First-principles data

Crystal	Space group	System	Method	Remark	Result	measured
Chevrel-phase Mo$_{3}$Te$_{4}$	-	Cl$_{\mathrm{Te}}$ center (3-fold site), 1 of 16 replaced	DFT-PBEsol	-	calculated largest spacing between adjacent energy levels near the Fermi level 0.611 eV; calculated energy gap between occupied and unoccupied states 0.000 eV	undoped Mo3Te4 (hR15, R-3): band gap = 0 eV (a metal, no gap)
chalcopyrite AlGaAs$_{2}$	-	Ga$_{\mathrm{Al}}^{0}$ center, supercell size: 40 atoms	DFT (LDA)	-	calculated largest spacing between adjacent energy levels near the Fermi level 0.971 eV; calculated energy gap between occupied and unoccupied states 0.971 eV	-
Ag2In2GeSe6	Cc	-	r²SCAN0	-	calculated largest spacing between adjacent energy levels near the Fermi level 2.320 eV; calculated energy gap between occupied and unoccupied states 2.320 eV	optical gap = 1.55 eV (single crystal, 300 K, at fixed absorption level 300 cm-1, optical transmission)
Hf3ZrO8	Amm2	neutral O vacancy (site 4 of 6), 24-atom cell	GW (G₀W₀@PBEsol)	-	calculated largest spacing between adjacent energy levels near the Fermi level 2.818 eV; calculated energy gap between occupied and unoccupied states 2.533 eV	-
NaInSe2	R-3m	Si substituting for In, 1 in 7	DFT-r2SCAN	-	calculated largest spacing between adjacent energy levels near the Fermi level 1.160 eV; calculated energy gap between occupied and unoccupied states 0.000 eV	-
HgPo	P3$_{1}$21	Cd$_{\mathrm{Hg}}$ center, dopant: Cd, 8.33%	DFT-HSE06	-	calculated largest spacing between adjacent energy levels near the Fermi level 0.583 eV; calculated energy gap between occupied and unoccupied states 0.583 eV	-
NiSnO3	R3c	Cu substituting for Ni, 1 in 8	DFT-HSE06	doubtful	calculated largest spacing between adjacent energy levels near the Fermi level 2.480 eV	-
Al$_{2}$Ga$_{3}$Sc$_{3}$N$_{8}$	Cmm2	Cd$_{\mathrm{Al}}$ center (site 2 of 2), 1 of 4 replaced	B1WC	-	calculated largest spacing between adjacent energy levels near the Fermi level 1.998 eV; calculated energy gap between occupied and unoccupied states 0.000 eV; net spin magnetisation per cell 0.999 μ_B; max. atomic spin moment m$_{s}$ 0.181 μ_B	-
TlHCl$_{2}$	P2$_{1}$/m	In$_{\mathrm{Tl}}$ center, 1 of 8 replaced	RS-DDH	-	calculated largest spacing between adjacent energy levels near the Fermi level 4.856 eV; calculated energy gap between occupied and unoccupied states 4.856 eV	-
Ag2CdSiS4	Pmn21	-	DD-r²SCANH	-	calculated largest spacing between adjacent energy levels near the Fermi level 2.640 eV; calculated energy gap between occupied and unoccupied states 2.640 eV	band gap = 2.56 eV (powder, diffuse reflectance)
Rh2O3(II)-type Al$_{2}$O$_{3}$	-	-	DFT-r2SCAN	-	calculated largest spacing between adjacent energy levels near the Fermi level 6.565 eV; calculated energy gap between occupied and unoccupied states 6.565 eV	Al2O3 (α, R-3c): band gap = 8.8 eV (300 K)
Rb5H3Cl2	C2/m	neutral Rb vacancy (12-fold site), 30-atom cell	r²SCAN+rVV10	-	calculated largest spacing between adjacent energy levels near the Fermi level 3.568 eV; calculated energy gap between occupied and unoccupied states 0.000 eV	-
Li$_{2}$K$_{2}$SeTe	P4mm	-	DD-r²SCANH	-	calculated largest spacing between adjacent energy levels near the Fermi level 4.272 eV; calculated energy gap between occupied and unoccupied states 4.272 eV	-
TlInBr3	R3	Pb substituting for In (site 2 of 2), 1 in 6	DFT-HSE06	-	calculated largest spacing between adjacent energy levels near the Fermi level 0.694 eV; calculated energy gap between occupied and unoccupied states 0.000 eV	-
TlYP$_{2}$Se$_{6}$	P2$_{1}$	V$_{\mathrm{Se}}^{0}$ center (site 2 of 6), supercell size: 40 atoms	DFT-r2SCAN	-	calculated largest spacing between adjacent energy levels near the Fermi level 1.688 eV; calculated energy gap between occupied and unoccupied states 1.688 eV	-
ZrV$_{2}$MnO$_{6}$	R3	-	MS1	doubtful	calculated largest spacing between adjacent energy levels near the Fermi level 0.512 eV	-